formula & symmetry & system & functional & result & experimental value \\
\hline
CoF$_2$ & P4$_2$/mnm & - & WC & net moment 1.00 μB/atom & - \\
SnSi$_2$C$_3$ & P3m1 & -2% isotropic strain within the (0001) plane & revTPSS & energy relative to the unstrained cell 13.84 meV/atom; mean in-plane stress, positive in tension -8.876 GPa & - \\
rock-salt BaSe & Fm$\bar{3}$m & - & rSCAN & Poisson's ratio (Hill average) 0.250; longitudinal speed of sound in a polycrystal 3.779 km/s; transverse speed of sound in a polycrystal 2.183 km/s; elastic Debye temperature 216.7 K & - \\
Sb$_2$Se$_3$ & - & 2D form & HSE06 & electron affinity 4.63 eV & - \\
AuCuSn$_2$ & P$\bar{6}$m2 & -0.8% isotropic strain within the (0001) plane & RPBE & calculated band gap 0.00 eV & - \\
B2 NiAl & Pm-3m & - & SCAN & density of states within about 0.2 eV of the Fermi level 0.392 states/eV per atom; mean Fermi velocity 7.658 10⁵ m/s & - \\
NaAsSeTe & R3m & - & PET-MAD-S 1.6 (machine-learned potential) & shear modulus (Hill average) 13.49 GPa; Young's modulus (Hill average) 36.05 GPa; elastic constant C11 61.83 GPa; elastic constant C12 34.86 GPa; elastic constant C13 21.93 GPa; elastic constant C33 52.60 GPa & - \\
GeSi2O6 & C222 & +3% biaxial strain in the (010) plane & PBEsol & volume 15.0 Å³/atom & - \\
Ge5SSeTe3 & Cm & - & LDA & volume 23.7 Å³/atom & - \\
CaMgNH & I4$_1$md & +1.5% isotropic strain within the (100) plane & PBE+D3(BJ) & calculated smallest direct gap 1.597 eV & - \\
InF3 & Pm-3m & -1.2% biaxial strain in the (001) plane & LDA & energy relative to the unstrained cell 4.461 meV/atom; mean in-plane stress, positive in tension -3.575 GPa & - \\
Cs$_2$Sn$_2$Cl$_3$Br$_3$ & P$\bar{4}$m2 & - & HSE06@PBE & calculated band gap 1.44 eV & CsSnCl1.5Br1.5 (alloy, Pm-3m): band gap = 2.26 eV (diffuse reflectance) \\
Tl$_2$FeF$_4$ & P4$_1$22 & - & PBE+U & net moment 0.00 μB/atom & - \\
In$_3$GaTe$_2$Se$_2$ & P3m1 & +2% isotropic strain within the (0001) plane & PBE+D3(BJ) & volume 31.6 Å³/atom & - \\
La$_2$GeCl$_2$ & R$\bar{3}$m & - & r2SCAN+D3(BJ) & density 4.575 g/cm³; mean distance to the nearest neighbour 2.974 Å; lattice constant a 4.361 Å; lattice constant c 27.86 Å; mean distance from the Cl site to its 3 nearest neighbours 2.956 Å & - \\
GeSi3 & C2/m & - & r2SCAN & shortest distance from Ge to its first shell of neighbours 2.386 Å; longest distance from Ge to its first shell of neighbours 2.440 Å & - \\